First-principles data

| crystal | symmetry | case | method | remark | result | experimental value |
|---|---|---|---|---|---|---|
| AlAsSiS | P3m1 | - | rev-vdW-DF2 | - | direction-averaged hole mass m_h (harmonic mean) 0.424 m_e | - |
| IrCu4 | Immm | - | PBEsol | - | D(E) averaged from about 0.2 eV below to about 0.2 eV above E_F 0.594 states/eV per atom | - |
| cubic NaBa₂O₆Br | #225 | - | PBEsol | - | enthalpy of formation -1.6 eV/atom | - |
| 21R-SiC | R3m | +2.25% shear strain between [1-100] and [11-20] | r2SCAN | - | computed E_g^dir 3.320 eV | unstrained SiC (3C, F-43m): smallest direct gap = 6.0 eV (298 K) |
| SnSi3Bi4S4 | P1 | - | M06-HF | doubtful: the step to a band edge, which was taken from another method's bands, may not hold here | computed E_g^dir 5.143 eV | - |
| M-Nb2O5 | I4/mmm | -1% uniaxial strain along [110] | r2SCAN | - | atomic volume 14 Å3/atom | unstrained Nb2O5 (I4/mmm): volume = 14.29 Å³/atom (diffraction) |
| tetragonal AlMn | #123 | (001) in-plane biaxial strain of +2.4%, no out-of-plane cell relaxation | WC | not the ground state | total magnetic moment per atom 0.0 μB/atom | - |
| triclinic C₁₈H₂₂Al₂O₄Se₂ | #2 | external pressure of 3 GPa | r2SCAN+D3(BJ) | - | computed E_g^dir 3.700 eV | - |
| tetragonal GdCoAl₅ | #123 | - | PBEsol | without LO-TO splitting | top zone-centre optical mode 382 1/cm | - |
| rhombohedral C₃H₁₂AlN | #160 | with the lattice vectors of C₃H₁₂GaN | MVS | - | electron band mass 1.50 m_e | - |
| MnNi7 | I4/mmm | - | PET-OMat-S (machine-learned potential) | - | enthalpy of formation -0.1 eV/atom | - |
| Au2Pt7 | P-31m | - | PBEsol | - | softest optical mode frequency at q = 0 (negative if unstable) 65.54 1/cm | - |
| monoclinic Hf₅MoC₆ | #12 | - | PBEsol | - | computed electronic band gap 0.0 eV | - |
| trigonal Pb₃Nb₂TiO₉ | #164 | - | r2SCAN | - | B_0 188 GPa | - |
| orthorhombic La₂Co₂NiPt | #51 | Pmma atomic arrangement with 100% mixed pairs | PBEsol | - | total magnetic moment per atom 0.1 μB/atom | - |
| orthorhombic VNbO₄ | #35 | UUD spin structure | HSE06 | - | maximum site-projected spin moment 1.792 μ_B | - |